Task: estimate the r2SCAN result for Sc2AgLiSe3Te (P1, triclinic).
Answer: volume 28.6 Å³/atom

Task: estimate the r2SCAN result for Cs3Cu3As2 (cesium copper arsenide) (R-3m, rhombohedral).
Answer: volume 30.5 Å³/atom

Task: estimate the rev-vdW-DF2 result for SnPtS4 (tin platinum sulfide) (P-3m1, trigonal) (under uniaxial strain of +3% in the [1-100] direction).
Answer: volume 20.9 Å³/atom

Task: estimate the SevenNet-l3i5 (machine-learned potential) result for AlGaZnSeTe3 (P1, triclinic).
Answer: volume 30.3 Å³/atom

Task: estimate the PET-OMAD-S (machine-learned potential) result for CsRb3Cl8 (cesium rubidium chloride) (Cm, monoclinic).
Answer: volume 35.0 Å³/atom

Task: estimate the LDA result for strontium zirconium oxide (R-3c, rhombohedral).
Answer: volume 13.5 Å³/atom
When SrZrO3 (Pnma) is measured, the volume is 13.79 Å³/atom (diffraction).

Task: estimate the OFR2 result for CrGeN2 (P63/mmc, hexagonal).
Answer: volume 10.1 Å³/atom

Task: estimate the rev-vdW-DF2 result for Co2Ru2YLaB4 (C222, orthorhombic) (under uniaxial strain of +0.75% in the [100] direction).
Answer: volume 13.9 Å³/atom

Q: What does GFN1-xTB (tight binding) give for Al5P3As2 (Imm2, orthorhombic) (at 2 gigapascals)?
A: The volume is 20.9 Å³/atom.

Q: What does HISS give for Zr4PtNi (P4/mmm)?
A: The volume is 19.2 Å³/atom.

Task: estimate the rVV10 result for TiHf2Se3S3 (P1, triclinic).
Answer: volume 23.3 Å³/atom

Q: What does LDA give for In3GaNAs3 (P3m1)?
A: The volume is 22.7 Å³/atom.

Task: estimate the PBEsol result for Na2PdO3 (sodium palladium oxide) (C2/m, monoclinic).
Answer: volume 11.0 Å³/atom

Q: What does r2SCAN+rVV10 give for paramontroseite vanadium(IV) oxide (under biaxial strain of -1.2% in the (010) plane)?
A: The volume is 10.1 Å³/atom.
When unstrained VO2 (Pnma) is measured, the volume is 11.21 Å³/atom (diffraction).

Task: estimate the HISS result for full-Heusler Co2MnGe (at 2.5 gigapascals) (remark: doubtful).
Answer: volume 13.3 Å³/atom

Task: estimate the PET-OMat-S (machine-learned potential) result for WVCN (P3m1, trigonal).
Answer: volume 9.8 Å³/atom